Simulation summary

formula, symmetry, case, theory, remark, result, measured
rocksaline MgMoN2, -, +3% shear deformation between [11-20] and [0001], MACE-MPA-0 (machine-learned potential), -, energy relative to the unstrained cell 2.658 meV/atom; shear stress 2.811 GPa, -
Sn3S2Se2Te2, P3m1, -, rev-vdW-DF2, -, volume 27 Å³/atom, -
NaTe, P63/mmc, at 0.5 GPa, hybrid DFT (HSE06), doubtful: the cell's symmetry or starting geometry may have kept it from a lower structure, calculated band gap 0.0 eV, -
tetragonal TiCr2Co9, No. 123, -, DFT (r2SCAN), -, bulk modulus 272 GPa, -
La4Sn3, R-3, on the lattice of La4Zn3, DFT (PBEsol), -, bulk modulus 93 GPa, -
monoclinic manganese(II) iodide, No. 12, -, MS1, -, magnetic moment 0.0 μB/atom, -
TiAu2Al, P4/mmm, -, DFT (r2SCAN), -, magnetic moment 0.3 μB/atom, -
tetragonal ZrIr6Al, No. 123, +2% strain applied along the [001] axis, M06-SX, -, calculated band gap 0.0 eV, -
Ag2O, R-3m, -, vdW-DF2, -, volume 17 Å³/atom, Ag2O (Pn-3m): volume = 17.50 Å³/atom (diffraction)
InAlSb2, Cm, on the lattice of GaAlSb2, DFT (PBEsol), -, mean distance to the nearest neighbour 2.761 Å; mean distance from the In site to its 10 nearest neighbours 3.199 Å, -
Ta2TiSi2C5, P3m1, at 5 GPa, hybrid DFT (HSE06), -, calculated band gap 0.0 eV, -
tetragonal MnZn, No. 123, -, DFT (PBEsol), -, longitudinal speed of sound in a polycrystal 5.076 km/s; transverse speed of sound in a polycrystal 2.810 km/s; elastic Debye temperature 399.4 K, -
TaTiVSnS8, P2/m, -, vdW-DF2, -, density of states within about 0.4 eV of the Fermi level 0.351 states/eV per atom; spin polarisation near the Fermi level 52.31 %; largest spin moment on one atom 1.646 μB, -
orthorhombic ScAuSn, No. 62, -, DFT (r2SCAN), -, formation energy -0.7 eV/atom, -
InAlPSb, P-4m2, -, WC, -, formation energy -0.2 eV/atom, -
hexagonal Ir2B3, No. 194, -, HSE03, -, volume 10 Å³/atom, -
triclinic nitrogen, No. 2, -1.5% strain applied along the [010] axis, MACE-MPA-0+D3(BJ) (machine-learned potential), -, "energy relative to the unstrained cell 0.023 meV/atom; uniaxial stress, positive in tension 0.001 GPa", -
Pb4SnS2Se3, R-3m, -, hybrid DFT (HSE06), -, calculated smallest direct gap 0.615 eV, -
ZrSnSSe3, -, 2D sheet, hybrid DFT (HSE06), -, calculated band gap 0.6 eV, -
orthorhombic NaAgIn2Se4, No. 39, -, PET-MAD-S 1.6 (machine-learned potential), -, formation energy -0.7 eV/atom, -
trigonal MoZr3Se6Te2, No. 156, at 4.5 GPa, hybrid DFT (HSE06), -, calculated band gap 0.0 eV, -
tetragonal Ta4Mo3, No. 139, +2% strain applied along the [100] axis, DFT (PBEsol), -, volume 17 Å³/atom, -
tetragonal Ca2FeO3Br, No. 129, -, DFT (r2SCAN), not the ground state, density of states within about 0.4 eV of the Fermi level 0.140 states/eV per atom; spin polarisation near the Fermi level -54.83 %; largest spin moment on one atom 3.751 μB, -
rhombohedral Rb3K2LiAs2, No. 166, -, DFT (r2SCAN), -, bulk modulus 15 GPa, -
hexagonal W3VS8, No. 187, cell parameters taken from W3VSe8, r2SCAN+rVV10, -, density of states within about 0.4 eV of the Fermi level 0.111 states/eV per atom; spin polarisation near the Fermi level 3.58 %; largest spin moment on one atom 1.144 μB, -
Hf2Si5C7, R3m, -, DFT (r2SCAN), -, calculated band gap 1.3 eV, -
monoclinic MgZnSn2P4O16, No. 12, under biaxial strain of +3% in the (001) plane, DD-PBE0, -, calculated band gap 6.0 eV, -
hexagonal Y8Pd, No. 189, under biaxial strain of -2.4% in the (0001) plane, AM05, -, density of states within about 0.2 eV of the Fermi level 1.264 states/eV per atom, -
CdIn2S4, R-3m, -, r2SCAN+D3(BJ), -, formation energy -0.8 eV/atom, -
trigonal BaCaIrZn6, No. 156, -, BEEF-vdW, -, density of states within about 0.2 eV of the Fermi level 0.442 states/eV per atom, -
GaIn5P3Sb3, Pmm2, -, DFT (LDA), -, calculated band gap 0.0 eV, -
triclinic C10H2CuF12O4, No. 2, at 3 GPa, r2SCAN+D3(BJ), without LO-TO splitting, highest zone-center phonon 3318 cm-1, -